When Ag2GeS3 [Cmc21] is calculated with HSE06, the calculated band gap is 1.63 eV. In the lab, it shows an optical gap of 2.04 eV (extrapolated as for an indirect gap, at an unstated temperature, by diffuse reflectance, on a polycrystalline sample).
When Cs₂Cu₃NiF₁₀ [P1̄] is calculated with r2SCAN+U, the density is 4.78 g/cm³ and the energy above competing phases is 0 meV/atom.
We ran r2SCAN on orthorhombic Cs₂MoO₄ and found that its depth of the self-trapped electron's level is 2.24 eV, its electron self-trapping energy is 1.02 eV and its depth of the level of an electron self-trapped on Mo is 2.24 eV.
When MgSb₂Se₄ [Cmc2₁] is calculated with HSE06, the calculated band gap is 1.64 eV.
We ran r2SCAN on the (131) surface plane of TiVIr₂ [Cmcm] and found that its work function is 4.13 eV.
When As on Se's site in CsYSe2 [R-3m] is calculated with r2SCAN+rVV10, against HSE06's band edges, the defect's deepest level, from the nearer band edge is 1.00 eV, the defect's donor level, below the conduction-band bottom is 2.11 eV and the defect's acceptor level, above the valence-band top is 1.00 eV.
When the (110) surface of Ca2Si5N8 [Cc] is calculated with band alignment in G0W0 (on r2SCAN's bands), the ionisation energy by G0W0 at the most stable face is 6.79 eV and the electron affinity by G0W0 at the most stable face is 1.37 eV.
When inverse spinel MgGa2O4 [Imma] is calculated with HSE06, the calculated band gap is 4.55 eV.
We ran r2SCAN+rVV10 on 2H-CdI₂ [P3̄m1] and found that its energy of formation is -0.70 eV per atom. Experimentally, it has a formation enthalpy of -204 kJ/mol (CdI2 type).
When Ag₂MgSiTe₄ [I4̄] is calculated with HSE06, the energy of formation is -0.40 eV per atom.
We ran r2SCAN on LiScO2 [R-3m] and found that its energy of formation is -3.20 eV per atom.
We ran r2SCAN on the (021) surface plane of BiCu₈In₇Se₈S₈ [C2] and found that its surface energy is 0.39 J/m².
When Ti₄ON [I4₁md] is calculated with r2SCAN, harmonic, the lowest optical phonon at Γ (negative if imaginary) by r2SCAN is 19 cm⁻¹, the highest phonon at Γ without the LO shift by r2SCAN is 604 cm⁻¹, the lowest phonon among the waves that double the cell (negative if imaginary) by r2SCAN is 129 cm⁻¹, the most imaginary phonon (negative, or 0 if there is none) by r2SCAN is 0 cm⁻¹, the top of the phonon spectrum by r2SCAN is 611 cm⁻¹ and the mean phonon frequency by r2SCAN is 340 cm⁻¹.
When LaMnSbO [P4/nmm] is calculated with r2SCAN+rVV10, the energy of formation is -2.04 eV per atom.
When Zr₂Ta₂C₃ [C2/m] is calculated with r2SCAN, the density is 10.09 g/cm³, the energy above competing phases is 8 meV/atom, the cohesive energy is 8.00 eV/atom and the states at Fermi level is 0.29 per eV per atom.
We ran r2SCAN on the (100) surface plane of Sc₄O₅ [I4/m] (remark: on (100), next to Sc) and found that its barrier to splitting adsorbed H2 in r2SCAN is 0.10 eV, its transition-state energy for splitting H2 in r2SCAN is 0.00 eV and its energy of H2's fragments side by side in r2SCAN is -1.23 eV.
We ran r2SCAN on Zr6Ti12O [R-3m] and found that its net moment is 0.00 μB per atom.
We ran r2SCAN on the (201) surface of Ta2Nb3C4 [C2/m] and found that its work function is 3.62 eV.
We ran r2SCAN+rVV10 on Bi7WAs8S24 [P1] and found that its calculated band gap is 0.72 eV.
When the (100) surface plane of monoclinic V₂O₃ is calculated with r2SCAN+U+rVV10, the ionization potential is 4.30 eV.
We ran r2SCAN+rVV10 on TaFeSi [Pnma] and found that its largest atomic moment is 2.14 μB, its magnetisation is 0.00 T, its size of the spin polarisation at Fermi level is 0.00 % and its lead of parallel spins over the best other order is -83 meV per magnetic atom.
We ran r2SCAN+rVV10 on η-Hf₃N₂ [R3̄m] and found that its elongation of the equilibrium shape is 1.08, its flatness of the equilibrium shape is 1, its share of the equilibrium shape on its main form of face is 85.1 %, its mean surface energy of the equilibrium shape is 2.19 J/m², its formation energy of a 5 nm particle is -1.414 eV per atom and its sphericity of the equilibrium shape is 0.85.
We ran r2SCAN on Hf₂NbGe₂ [P4/mbm] and found that its volume is 18.0 Å³ per atom.
We ran r2SCAN on the (112) surface plane of Al₂CS [I4̄2d] (remark: may be polar) and found that its surface energy is 2.19 J/m².
When Te at an interstitial site in monoclinic Dy₂O₃ [C2/m] is calculated with r2SCAN (remark: 4f moments left out), the volume that one added Te atom takes up is 29.4 Å³ and the change of the cell's net moment with one Te atom added is 0.00 μB.
When V2P3O10 [P21/m] is calculated with r2SCAN+U, the density is 3.37 g/cm³ and the energy above competing phases is 17 meV/atom.
We ran r2SCAN on the (10-10) surface of TiCrC2 [P63/mmc] and found that its surface energy is 2.08 J/m².
We ran r2SCAN on La16Cu15ZnSb32 [I-42m] and found that its shear modulus is 32 GPa and its Young's modulus is 83 GPa.
When NaCaLaRuO6 [Pc] is calculated with r2SCAN, the largest atomic moment is 1.06 μB, the magnetisation is 0.18 T, the size of the spin polarisation at Fermi level is 100 % and the lead of parallel spins over the best other order is 5 meV per magnetic atom.
When spinel Y2CdS4 [Fd-3m] is calculated with r2SCAN, the density is 3.91 g/cm³, the energy above competing phases is -2 meV/atom and the cohesive energy is 4.97 eV/atom. Experimentally, it has a density of 3.94 g/cm³ (spinel, X-ray density).
We ran r2SCAN on the (001) surface plane of LiGeTe₂ [P1̄] (remark: on (001), C next to Ge, H to Ge and Te) and found that its barrier to splitting gaseous CH4 in r2SCAN is 1.68 eV, its barrier to splitting adsorbed CH4 in r2SCAN is 1.83 eV and its transition-state energy for splitting CH4 in r2SCAN is 1.68 eV.
When Zr₃O₃N₂ [Cmcm] is calculated with r2SCAN, the energy of formation is -2.90 eV per atom.